* Hf2Zr3VN6 [C2]: r2SCAN+SOC DOS within ~0.4 eV of EF 0.361 states/eV per atom
* NaPtInPb [F-43m]: PBE average volume per atom 21.9 Å3/atom
* Lu3Co3Bi4 [I-43d]: PBE average volume per atom 22.3 Å3/atom
* PbSe, 2D sheet, -1% in-plane uniaxial strain perpendicular to the shortest lattice vector: r²SCAN calculated minimum vertical band gap 1.629 eV
* BaMgOSe [Pm]: HSE06 calculated band-gap energy 2.85 eV
* RhAuPb4 [I422]: PBE average volume per atom 24.7 Å3/atom
* TaSi [P63/mmc], at 3 GPa: LDA relative change in volume ΔV/V0 -2.141 %
* CuGaS2 [Pmn21]: PBE average volume per atom 19.4 Å3/atom; vs measured: CuGaS2 (I-42d): volume 18.75 Å³/atom (diffraction)